DFT-HSE06 gives As_Te in a sheet of ordered AlTe0.5Se0.5 (1 in 9) (remark: doubtful) an E_vac − E_VBM of 5.7 eV.
HSE03 gives the (11-20) surface plane of In2AlSb2As (space group P3m1) (8.9 Å film) an E_vac − E_VBM of 5.1 eV.
DFT-PBE predicts that the (110) surface plane of anatase titanium(IV) oxide (4.0 Å film) has an E_vac − E_VBM of 6.0 eV. Experimentally, TiO2 (anatase, I41/amd) has an ionisation energy of 7.3 eV (valence band maximum relative to vacuum).
DFT (LDA) predicts that the (100) surface plane of theta-aluminum(III) oxide (space group C2/m) (17.4 Å film) has an E_vac − E_VBM of 7.2 eV.
DFT-PBE gives a 2D sheet of 2H-tungsten(IV) telluride (space group P63/mmc) (2 layers) an E_vac − E_VBM of 4.6 eV.
PBE+D3(BJ) gives a sheet of InGaS2 (space group R3m) (4 layers) (remark: doubtful) an E_vac − E_VBM of 6.2 eV.
HSE06@PBE predicts that neutral V_Se (site 2 of 3) in a sheet of gallium monoselenide (36-atom cell) (remark: doubtful) has an E_vac − E_VBM of 5.8 eV.
PBE+D3(BJ) predicts that a sheet of alpha-As2Te3 (space group C2/m) (1 layer) has an E_vac − E_VBM of 4.7 eV.
TPSS predicts that the (100) surface plane of ordered Sn0.5Si0.5O2 (space group Pmn21) (4.4 Å film) has an E_vac − E_VBM of 6.8 eV.
revPBE+D3(BJ) predicts that a sheet of In3GaSe4 (space group Pm) (2 layers) (remark: doubtful) has an E_vac − E_VBM of 5.7 eV.
DFT-PBE predicts that the (11-20) surface plane of Ga3PAsSb (space group P3m1) (4.1 Å film) has an E_vac − E_VBM of 5.2 eV.
DFT-PBE predicts that the (001) surface plane of monoclinic InGaO3 (11.9 Å film) has an E_vac − E_VBM of 6.5 eV.
PBE+D3 predicts that the (11-20) surface plane of In2GaP3 (space group P3m1) (6.1 Å film) has an E_vac − E_VBM of 5.2 eV.
DFT-PBEsol predicts that the (10-10) surface of wurtzite ZnS (space group P63mc) (9.8 Å film) has an E_vac − E_VBM of 6.0 eV. In the lab, ZnS (phase not stated) shows an ionisation energy of 7.5 eV.
rSCAN gives a 2D sheet of plumbous iodide (space group Cmce) (3 layers) an E_vac − E_VBM of 6.5 eV.
HSE06@PBE predicts that a 2D sheet of ordered Hf0.5Zr0.5Se2 (space group C2/m) (1 layer) has an E_vac − E_VBM of 5.9 eV.
DFT-PBEsol predicts that the (010) surface plane of ordered GeS0.5Te0.5 (space group Cm) (8.0 Å film) has an E_vac − E_VBM of 4.8 eV.
PBE+D3(BJ) predicts that a sheet of 3R-MoS2 (space group R3m) (2 layers) (remark: doubtful) has an E_vac − E_VBM of 5.4 eV. Experiment gives MoS2 (2H monolayer, P63/mmc) an ionisation energy of 6.02 eV (monolayer, UPS).
DFT-PBE predicts that the (100) surface plane of ordered Sn0.25Si0.75 (space group Pmma) (8.0 Å film, hydrogen-capped) has an E_vac − E_VBM of 4.5 eV.
DFT-PBE gives the (010) surface plane of strontium zinc tungstate (space group P21/c) (11.2 Å film) an E_vac − E_VBM of 6.0 eV.
HSE06@PBE gives the (11-20) surface plane of ordered SnS0.5Se0.5 (space group R-3m) (8.3 Å film) an E_vac − E_VBM of 4.8 eV.
PBE+rVV10L predicts that a 2D sheet of Bi2Sb2Se3Te3 (space group Pm) (2 layers) (remark: doubtful) has an E_vac − E_VBM of 4.7 eV.
r²SCAN+SOC gives a 2D sheet of ordered In0.5Ga0.5Se (space group R3m) (2 layers) (remark: doubtful) an E_vac − E_VBM of 5.6 eV.
DFT-r2SCAN gives a 2D sheet of gallium monotelluride an E_vac − E_VBM of 5.3 eV.
DFT-r2SCAN gives the (10-10) surface plane of thallium pyrovanadate (space group P-3m1) (5.3 Å film) an E_vac − E_VBM of 6.1 eV.
DFT-PBEsol predicts that the (100) surface of GeSiN2O (space group P21) (9.6 Å film) has an E_vac − E_VBM of 6.8 eV.
WC predicts that the (110) surface plane of zinc-blende Si0.5Ge0.5 (9.8 Å film, hydrogen-capped) has an E_vac − E_VBM of 4.5 eV.
PBE+D3(BJ) predicts that a 2D sheet of BiSbSe2Te (space group C2/m) (1 layer) has an E_vac − E_VBM of 5.6 eV.
HSEsol predicts that the (010) surface plane of In2GaAs2Sb (space group Imm2) (12.9 Å film) has an E_vac − E_VBM of 5.0 eV.
PBE+D3 predicts that the (111) surface of Cs2SnI6 (space group Fm-3m) (20.9 Å film) has an E_vac − E_VBM of 5.7 eV. In the lab, Cs2SnI6 (Fm-3m) shows an ionisation energy of 5.94 eV (powder, 300 K, UPS).
PBE0@PBE predicts that the (110) surface plane of zinc-blende gallium monophosphide (9.6 Å film) has an E_vac − E_VBM of 6.1 eV. Experimentally, it has an ionisation energy of 5.98 eV (single crystal, (110) face, 1x1 surface).
HSE06@PBE predicts that the (001) surface plane of aluminium arsenide (space group Pa-3) (3.5 Å film) has an E_vac − E_VBM of 6.1 eV. In experiments on AlAs (F-43m), the ionisation energy is 6 eV.